DFT results

We ran r²SCAN on CsF6KPb (#149) and found that its atomic volume is 24 Å3/atom.

When Cd5SSe2Te2 (R3m) is calculated with LAK, the density of states within about 0.2 eV of the Fermi energy is 0.139 states/eV per atom.

We ran PET-OMAD-S (machine-learned potential) on CaIn6MgSc4 (#12) and found that its transverse sound velocity vt of the polycrystalline aggregate is 2.378 km/s and its Debye temperature derived from elastic moduli is 278.4 K.

We ran GGA-PBEsol on As2BePPb2SbZn (#1) and found that its density of states within about 0.4 eV of the Fermi energy is 0.156 states/eV per atom, its modulus of rigidity (Hill average) is 27.42 GPa, its aggregate Young's modulus Y (VRH) is 70.67 GPa, its Γ-point frequency of the computational cell's topmost phonon branch is 544.6 cm⁻¹, its excess enthalpy over a mechanical mixture of P1 BeZnPb2P2As2 and P1 BeZnPb2Sb2As2 is 10.03 meV/atom and its Poisson's ratio (Voigt–Reuss–Hill average) is 0.289.

When Al2In2PSb3 (#160) ((0001) biaxial strain, ε = -2%) is calculated with r²SCAN, the density of states within about 0.2 eV of the Fermi energy is 0.032 states/eV per atom, the total energy per atom referenced to zero strain is 8.378 meV/atom and the mean biaxial stress (tension positive) is -2.322 GPa.

We ran r²SCAN+rVV10 on vacancy-ordered double perovskite cesium hexabromozirconate and found that its Γ-point frequency of the computational cell's topmost phonon branch is 227.0 cm⁻¹.

We ran rVV10 on As (P-3m1) and found that its density of states within about 0.4 eV of the Fermi energy is 0.153 states/eV per atom and its Γ-point frequency of the computational cell's topmost phonon branch is 278.6 cm⁻¹.

When AgCu3Ni (#44) ((001) biaxial strain, ε = +3%) is calculated with EAM (force field) (remark: without LO-TO splitting), the maximum zone-center phonon frequency (no LO-TO splitting) is 240 cm⁻¹.

When AgGa3Sc2 (#25) (at a pressure of 16 GPa) is calculated with r²SCAN, the lattice parameter a is 3.017 Å, the unit-cell parameter b is 4.261 Å, the c lattice constant is 7.347 Å, the ρ_calc is 7.154 g/cm^3, the average distance from each atom to its closest neighbor is 2.566 Å and the volumetric strain is -12.51 %.

We ran r²SCAN on Mo2PdTi3 (#123) and found that its ρ × λ parallel to the c axis is 13.70 10⁻¹⁶ Ω m².

When chalcopyrite ZnSiAs2 (I-42d) is calculated with GGA-PBEsol (remark: doubtful), the mean electronic dielectric constant ε∞ is 13.00 and the orientationally averaged refractive index in the long-wavelength limit is 3.605. Experiment gives it an electronic permittivity of 10.475 (along c) and a refractive index of 3.1 (experimental value quoted from a compilation).

When LiLuO2 (#194) is calculated with HSE, the calculated E_gap is 4.5 eV.

When AgBiOSe (#129) is calculated with HSE06+D3(BJ), the calculated E_gap is 1.1 eV. Experiment gives it a band gap of 0.96 eV (powder, optical characterization).

When AgY4Zn (#123) is calculated with MACE-MPA-0 (machine-learned potential), the formation enthalpy is -0.2 eV/atom.

We ran r²SCAN on rhombohedral aluminium trifluoride and found that its ρ_calc is 3.260 g/cm^3, its average distance from each atom to its closest neighbor is 1.801 Å, its lattice parameter a is 4.874 Å, its c lattice constant is 12.48 Å and its avg. distance from F to its 2 NNs is 1.801 Å. Measurements on AlF3 (R-3c) find a density of 3.07 g/cm³ (288 to 298 K) and a = 4.931, c = 12.446 Å (diffraction).

When Hf3Se6SnTe2 (#10) is calculated with mBEEF (remark: doubtful: it includes the strain energy of another functional's geometry), the formation enthalpy is -1.0 eV/atom.